Crystal, Symmetry, System, Method, Remark, Volume per atom [Å³ per atom], measured
Au2 Sc2 Zn3, "C2/m, no. 12", (100) in-plane biaxial strain of -1.2%, DFT-r2SCAN, -, 17.4, -
W, "I4/mmm, no. 139", -, DFT-PBEsol, -, 16.0, "W (Im-3m): volume = 15.85 Å³/atom (298 K, diffraction)"
Hf1 In2 Rh4 Si1, "P4/mmm, no. 123", (001) in-plane biaxial strain of -1%, DFT-r2SCAN, -, 15.5, -
K2 Mg1 S1 Se3 Zr1, "P1, no. 1", -, DFT-PBEsol, -, 24.8, -
In2TaPO8, Cmmm, at 6 GPa, DFT-PBEsol, -, 10.8, -
Al2 Ti2 W1, "C2/m, no. 12", (001) in-plane biaxial strain of -1.2%, EAM (force field), doubtful: it relaxed to a cell whose proportions differ from the given one's by over 8%, 17.4, -
Zr4PbC2Se, P-6m2, -, DFT-PBEsol, -, 17.1, -
Ge2STe, I-42d, -, DFT-r2SCAN, -, 25.8, -
Al3 As3 Ga1 N1, "P3m1, no. 156", -, MS1, -, 19.7, -
Cd1 Cu2 Ge1 Se2 Te2, "Fmm2, no. 42", -2.4% strain applied along the [100] axis, PET-OMat-S (machine-learned potential), -, 26.4, -
Ag1 Sc1 Si2, "P4/nmm, no. 129", -, DFT-PBEsol, -, 16.4, -
Hf1 Se6 Zr2, "P-31c, no. 163", (0001) in-plane biaxial strain of -1%, rev-vdW-DF2, -, 24.6, -
Se2 Sn1 Ta1, "P63/mmc, no. 194", -, BEEF-vdW, -, 24.5, -
Al1 Au1 B4, "P6/mmm, no. 191", at p = 9 GPa, CHGNet 0.3.0 (machine-learned potential), -, 9.4, -
Fe6NiPtN2, P4/mmm, P4/mmm order with 33% unlike pairs, SevenNet-l3i5 (machine-learned potential), -, 11.0, -
Bi1 La1 Mg2 O6, "R3, no. 146", -, DFT-r2SCAN, -, 12.6, -
S1 Se3 Zn4, "Pmn21, no. 31", -, DFT (LDA), -, 21.4, -
Li2InGa4, C2/m, -, DFT-PBEsol, -, 17.9, -
In3 Mn1 Sr1, "Pm-3m, no. 221", -, DFT (LDA), -, 24.5, -
tetragonal WO3, "P4/nmm, no. 129", -, MACE-MPA-0 (machine-learned potential), -, 14.5, volume = 13.83 Å³/atom (diffraction)
Pb3CdSeTe3, Cm, +1% biaxial strain in the (001) plane, DFT-PBEsol, -, 30.8, -
C1 Hf2 N4, "P-3m1, no. 164", (0001) in-plane biaxial strain of +3%, DFT-PBEsol, -, 12.5, -
In1 Pt3, "I4/mmm, no. 139", -, DFT-r2SCAN, -, 16.3, In1 Pt3 (Pm-3m): volume = 15.86 Å³/atom (diffraction)
Ba2 Ru1 S6 Sr1, "I4/m, no. 87", at p = 1.5 GPa, DFT-PBEsol, -, 23.5, -
Li1 O2 Ta1, "R3m, no. 160", -, SevenNet-l3i5 (machine-learned potential), -, 10.1, -
Br1 Cl5 Cs2 K1 W1, "I4mm, no. 107", -, SevenNet-l3i5 (machine-learned potential), -, 34.1, -
Co5 Ga6, "Immm, no. 71", +2% strain applied along the [100] axis, DFT-PBEsol, -, 12.5, -
Al2 B2 In1 P5, "C2221, no. 20", -, DFT-PBEsol, -, 17.4, -
Co1 Ni1 Si2 Zr2, "C2/m, no. 12", -0.75% strain applied along the [100] axis, DFT-r2SCAN, -, 14.6, -
Al7P3AsSb3, Imm2, -, DFT-PBEsol, -, 19.3, -
Al3 Ga1 In1 P5, "R3m, no. 160", (0001) in-plane biaxial strain of +2.4%, PET-MAD-S 1.6 (machine-learned potential), -, 22.2, -
Ge1 Zr5, "P-62m, no. 189", -, MACE-MPA-0 (machine-learned potential), -, 21.5, -